DFT results

[SevenNet-l3i5 (machine-learned potential)] Mg2GeO4 [Fd-3m]: volume = 10.4 Å3/atom [experiment: volume = 10.01 Å³/atom (diffraction)]
[optB88-vdW] Al4CO4 [Cmc21], (110) surface, 9.6 Å film: ionization potential = 4.32 eV
[DFT-PBEsol] Sc₅IrPt₄ [P4/mmm]: D(E) averaged from about 0.4 eV below to about 0.4 eV above EF = 0.620 states/eV per atom
[r2SCAN+D3(BJ)] SrZrGeO₅ [C2/c], neutral vacancy on the strontium sublattice, 32-site supercell, all Δμ = 0 relative to the elemental phases (remark: doubtful: it includes the strain energy of another functional's geometry): formation energy = 10.75 eV